First-principles data

Formula & Space group & System & Theory & Result & experiment \\
\hline
In3GaAlP5 & R3m & (11-20) surface, 4.0 Å film & r2SCAN & surface energy per unit area 0.61 J m⁻² & - \\
ilmenite ZnSnO3 & - & - & MACE-MPA-0 (machine-learned potential) & mean atomic volume 11.9 Å3/atom & - \\
GeSi5 & P3m1, no. 156 & C incorporated on the Ge sublattice (C_Ge) (site 2 of 2), 1/6 substitution & PBE & a-axis lattice constant 3.854 Å; c 18.86 Å; ⟨d⟩ from the doped site to its 4 NNs 2.011 Å; atomic volume change ΔΩ/Ω0 -3.777 % & - \\
VW2N3 & Amm2 & - & WC & average DOS within approximately ±0.4 eV of the Fermi level 0.488 states/eV per atom & - \\
Cd3S2Se & P3m1, no. 156 & (11-20) surface, film thickness 6.4 Å & HSE06 & electron affinity 3.83 eV & - \\
ordered HfSe0.25S1.75 & - & freestanding sheet & PBEsol & VBM depth below vacuum 6.15 eV & - \\
CdCl2-type CoCl2 & - & freestanding sheet, 5-layer slab & HSE03 & calculated electronic band gap 3.87 eV & CoCl2 (R-3m): band gap 3.9 eV (film, 1 layer, scanning tunnelling spectroscopy at low temperature) \\
Cr2In & I4/mmm, no. 139 & (110) surface, film thickness 8.5 Å & r2SCAN & ⟨dNN⟩ 2.335 Å; distance between the top and bottom atomic planes of the slab 7.260 Å; min. internuclear distance 2.099 Å & - \\